Simulation summary

We ran DFT (r2SCAN) on tetragonal Y5Pd2Cd in I4/mcm, No. 140 and found that its largest atomic magnetic moment is 0.07 Bohr magnetons, its net magnetization is 0.04 T, its unsigned degree of spin polarisation at EF is 3 % and its energy by which FM order is favored over the best competing order is 4 meV per magnetic atom.

We ran DFT (r2SCAN) on UCoSb2 in I4/mmm and found that its largest atomic magnetic moment is 2.41 Bohr magnetons, its net magnetization is 0.00 T, its unsigned degree of spin polarisation at EF is 0.0 % and its energy by which FM order is favored over the best competing order is -79 meV per magnetic atom.

When cubic Laves phase LaRu2 is calculated with DFT (r2SCAN) (remark: the magnetic order is undecided), the largest atomic magnetic moment is 0.20 Bohr magnetons, the net magnetization is 0.07 T, the unsigned degree of spin polarisation at EF is 49 % and the energy by which FM order is favored over the best competing order is 3 meV per magnetic atom.

We ran r2SCAN+rVV10 on orthorhombic FeIBr in P2221, No. 17 and found that its largest atomic magnetic moment is 3.37 Bohr magnetons, its net magnetization is 0.00 T and its energy by which FM order is favored over the best competing order is -41 meV per magnetic atom.

We ran r2SCAN+rVV10 on hexagonal Eu2NiRhI in P-6m2, No. 187 (remark: the magnetic order is undecided) and found that its largest atomic magnetic moment is 6.80 Bohr magnetons, its net magnetization is 1.25 T, its unsigned degree of spin polarisation at EF is 93 % and its energy by which FM order is favored over the best competing order is 3 meV per magnetic atom.

We ran DFT (r2SCAN) on monoclinic TiMoRu2P2 in P21/m, No. 11 (remark: the magnetic order is undecided) and found that its largest atomic magnetic moment is 0.45 Bohr magnetons, its net magnetization is 0.06 T, its unsigned degree of spin polarisation at EF is 16 % and its energy by which FM order is favored over the best competing order is 6 meV per magnetic atom.

We ran DFT (r2SCAN) on Co2MnGe in Fm-3m and found that its largest atomic magnetic moment is 3.17 Bohr magnetons, its net magnetization is 1.27 T, its unsigned degree of spin polarisation at EF is 81 % and its energy by which FM order is favored over the best competing order is 150 meV per magnetic atom. Experimentally, Co2MnGe (Fm-3m) has an ordered moment of 3.61 μB (for Mn, spin moment, neutron scattering) and a saturation magnetisation of 1.307 T (bulk).

When Ce2NiCu in Fm-3m is calculated with DFT (r2SCAN), the largest atomic magnetic moment is 0.83 Bohr magnetons, the net magnetization is 0.00 T, the unsigned degree of spin polarisation at EF is 0.0 % and the energy by which FM order is favored over the best competing order is -13 meV per magnetic atom.

When AcCoO3 in Pm-3m is calculated with r2SCAN+U, the largest atomic magnetic moment is 2.03 Bohr magnetons, the net magnetization is 0.39 T, the unsigned degree of spin polarisation at EF is 100 % and the energy by which FM order is favored over the best competing order is 130 meV per magnetic atom.

When rhombohedral BaPd3 in R-3m, No. 166 is calculated with DFT (r2SCAN) (remark: the magnetic order is undecided), the largest atomic magnetic moment is 0.11 Bohr magnetons, the net magnetization is 0.04 T, the unsigned degree of spin polarisation at EF is 14 % and the energy by which FM order is favored over the best competing order is 1 meV per magnetic atom.

When GdScCBr in R3m is calculated with DFT (r2SCAN), the largest atomic magnetic moment is 7.04 Bohr magnetons, the net magnetization is 1.14 T, the unsigned degree of spin polarisation at EF is 17 % and the energy by which FM order is favored over the best competing order is 4 meV per magnetic atom.

When hexagonal Ru6SiP2 in P-62m, No. 189 is calculated with DFT (r2SCAN), the largest atomic magnetic moment is 0.42 Bohr magnetons, the net magnetization is 0.16 T, the unsigned degree of spin polarisation at EF is 3 % and the energy by which FM order is favored over the best competing order is 8.6 meV per magnetic atom.

We ran r2SCAN+rVV10 on penroseite (NiSe2) and found that its largest atomic magnetic moment is 1.19 Bohr magnetons, its net magnetization is 0.00 T and its unsigned degree of spin polarisation at EF is 0.0 %.

When orthorhombic ThCoGe in Pnma, No. 62 is calculated with DFT (r2SCAN), the largest atomic magnetic moment is 1.20 Bohr magnetons, the net magnetization is 0.19 T, the unsigned degree of spin polarisation at EF is 19 % and the energy by which FM order is favored over the best competing order is 8 meV per magnetic atom.

When CeZrSi2 in P21/m is calculated with DFT (r2SCAN), the largest atomic magnetic moment is 0.78 Bohr magnetons, the net magnetization is 0.00 T, the unsigned degree of spin polarisation at EF is 0.0 % and the energy by which FM order is favored over the best competing order is -11 meV per magnetic atom.

We ran DFT (r2SCAN) on orthorhombic FeSb2 in Pnnm, No. 58 and found that its largest atomic magnetic moment is 2.13 Bohr magnetons, its net magnetization is 0.00 T, its unsigned degree of spin polarisation at EF is 0.0 % and its energy by which FM order is favored over the best competing order is -24 meV per magnetic atom.

When 1T-VCl2 in P-3m1, No. 164 is calculated with r2SCAN+rVV10, the largest atomic magnetic moment is 2.42 Bohr magnetons, the net magnetization is 0.00 T and the energy by which FM order is favored over the best competing order is -57 meV per magnetic atom.

We ran r2SCAN+U on cubic Sr2NiFeO6 in Fm-3m, No. 225 and found that its largest atomic magnetic moment is 3.23 Bohr magnetons, its net magnetization is 0.49 T, its unsigned degree of spin polarisation at EF is 21 % and its energy by which FM order is favored over the best competing order is 122 meV per magnetic atom. Measurements on SrFe0.5Ni0.5O3 (alloy, Pm-3m) find a saturation moment per atom of 0.36 μB (5 K, SQUID magnetometry).

We ran DFT (r2SCAN) on monoclinic V4RuRh2Pt in Pm, No. 6 and found that its largest atomic magnetic moment is 0.67 Bohr magnetons, its net magnetization is 0.01 T and its unsigned degree of spin polarisation at EF is 10 %.

We ran DFT (r2SCAN) on beta-MnO2 in P42/mnm, No. 136 and found that its largest atomic magnetic moment is 2.39 Bohr magnetons, its net magnetization is 0.00 T and its energy by which FM order is favored over the best competing order is -59 meV per magnetic atom. In experiments on it, the ordered moment is 2.34 μB (for Mn).

When tetragonal NpCdPb2 in P4/mmm, No. 123 is calculated with DFT (r2SCAN), the largest atomic magnetic moment is 3.98 Bohr magnetons, the net magnetization is 0.00 T, the unsigned degree of spin polarisation at EF is 0.0 % and the energy by which FM order is favored over the best competing order is -71.5 meV per magnetic atom.

When hexagonal GdCu5 is calculated with DFT (r2SCAN), the largest atomic magnetic moment is 7.09 Bohr magnetons, the net magnetization is 0.99 T, the unsigned degree of spin polarisation at EF is 18 % and the energy by which FM order is favored over the best competing order is 3 meV per magnetic atom.

We ran r2SCAN+rVV10 on monoclinic TiTaSe4 in Cm, No. 8 (remark: the magnetic order is undecided) and found that its largest atomic magnetic moment is 0.33 Bohr magnetons, its net magnetization is 0.09 T, its unsigned degree of spin polarisation at EF is 93 % and its energy by which FM order is favored over the best competing order is 0.0 meV per magnetic atom.

We ran DFT (r2SCAN) on tetragonal CoPt4CuAl2 in P4/mmm, No. 123 and found that its largest atomic magnetic moment is 2.01 Bohr magnetons, its net magnetization is 0.22 T, its unsigned degree of spin polarisation at EF is 39 % and its energy by which FM order is favored over the best competing order is 5 meV per magnetic atom.

When Nb5Se6S4 in P-6m2 is calculated with DFT (PBE), the largest atomic magnetic moment is 0.11 Bohr magnetons, the net magnetization is 0.02 T, the unsigned degree of spin polarisation at EF is 9 % and the energy by which FM order is favored over the best competing order is 0.0 meV per magnetic atom.

When monoclinic Fe3Pd2CuSb3 in Cm, No. 8 is calculated with DFT (r2SCAN), the largest atomic magnetic moment is 3.38 Bohr magnetons, the net magnetization is 0.00 T, the unsigned degree of spin polarisation at EF is 0.0 % and the energy by which FM order is favored over the best competing order is -61 meV per magnetic atom.

We ran DFT (r2SCAN) on CaThNi4 in P6/mmm (remark: the magnetic order is undecided) and found that its largest atomic magnetic moment is 0.38 Bohr magnetons, its net magnetization is 0.00 T, its unsigned degree of spin polarisation at EF is 0.0 % and its energy by which FM order is favored over the best competing order is -3 meV per magnetic atom.

When orthorhombic Rb5GdO4 in Pmmn, No. 59 is calculated with DFT (r2SCAN) (remark: the magnetic order is undecided), the largest atomic magnetic moment is 6.81 Bohr magnetons, the net magnetization is 0.32 T and the energy by which FM order is favored over the best competing order is 0.0 meV per magnetic atom.

We ran r2SCAN+U on tetragonal Sr2MnFeO6 in P4/mmm, No. 123 and found that its largest atomic magnetic moment is 3.52 Bohr magnetons, its net magnetization is 0.75 T, its unsigned degree of spin polarisation at EF is 26 % and its energy by which FM order is favored over the best competing order is 34 meV per magnetic atom.

When ThCr2Si2 in I4/mmm is calculated with DFT (PBE), the largest atomic magnetic moment is 2.29 Bohr magnetons, the net magnetization is 0.00 T, the unsigned degree of spin polarisation at EF is 0.0 % and the energy by which FM order is favored over the best competing order is -158 meV per magnetic atom. Measurements on ThCr2Si2 (I4/mmm) find an ordered moment of 1.2 μB (for Cr, give or take 0.15, at 1.5 K, by neutron diffraction, on a powder).

When tetragonal TiV2C in I4/mmm, No. 139 is calculated with r2SCAN+rVV10, the largest atomic magnetic moment is 0.34 Bohr magnetons, the net magnetization is 0.08 T, the unsigned degree of spin polarisation at EF is 0.0 % and the energy by which FM order is favored over the best competing order is 4 meV per magnetic atom.

When hexagonal CePd2Ga3 in P6/mmm, No. 191 is calculated with DFT (r2SCAN) (remark: the magnetic order is undecided), the largest atomic magnetic moment is 0.90 Bohr magnetons, the net magnetization is 0.00 T, the unsigned degree of spin polarisation at EF is 0.0 % and the energy by which FM order is favored over the best competing order is -2 meV per magnetic atom.